{"formula": "MoN3W2", "sg": "Cm, no. 8", "xc": "DFT (PBE)", "formation energy per atom [eV per atom]": -0.2}
{"formula": "ordered Hf0.25Zr0.75O2", "sg": "C2/m, no. 12", "xc": "DFT (PBEsol)", "formation energy per atom [eV per atom]": -3.5}
{"formula": "CdMgO6Zn4", "sg": "R3, no. 146", "xc": "DFT (r2SCAN)", "remark": "doubtful: it includes the strain energy of another functional's geometry", "formation energy per atom [eV per atom]": -1.8}
{"formula": "ordered Sn0.125Si0.875", "sg": "C2/m, no. 12", "xc": "PET-OMat-S (machine-learned potential)", "formation energy per atom [eV per atom]": 0.1}
{"formula": "S3Sc2", "sg": "C2/m, no. 12", "measured": "S3Sc2 (Fddd): formation enthalpy = -1171.5 kJ/mol, or -2.4284 eV/atom (298 K)", "xc": "PET-OMat-S (machine-learned potential)", "formation energy per atom [eV per atom]": -1.9}
{"formula": "ordered AlP0.5Sb0.5", "sg": "R3m, no. 160", "xc": "DFT (r2SCAN)", "remark": "doubtful: it includes the strain energy of another functional's geometry", "formation energy per atom [eV per atom]": -0.4}
{"formula": "cotunnite (Cl2Pb)", "measured": "formation enthalpy = -359.5 kJ/mol, or -1.242 eV per atom (at 298 K)", "xc": "DFT (LDA)", "remark": "doubtful: it includes the strain energy of another functional's geometry", "formation energy per atom [eV per atom]": -1.3}
{"formula": "rock-salt PbS", "measured": "formation enthalpy = -100.4 kJ/mol (298 K)", "xc": "DFT (PBE)", "remark": "doubtful: it includes the strain energy of another functional's geometry", "formation energy per atom [eV per atom]": -0.6}
{"formula": "C40 Si2Ta", "sg": "P6422, no. 181", "measured": "formation enthalpy = -119.2 kJ/mol (hexagonal)", "xc": "PET-OMAD-S (machine-learned potential)", "formation energy per atom [eV per atom]": -0.6}
{"formula": "O8SiSnTi2", "sg": "I-4m2, no. 119", "xc": "SevenNet-0 (machine-learned potential)", "formation energy per atom [eV per atom]": -2.4}
{"formula": "BaPtSi3", "sg": "I4mm, no. 107", "xc": "DFT (r2SCAN)", "remark": "doubtful: it includes the strain energy of another functional's geometry", "formation energy per atom [eV per atom]": -0.6}
{"formula": "GaO3Sc", "sg": "R-3, no. 148", "xc": "DFT (PBEsol)", "remark": "doubtful: it includes the strain energy of another functional's geometry", "formation energy per atom [eV per atom]": -2.7}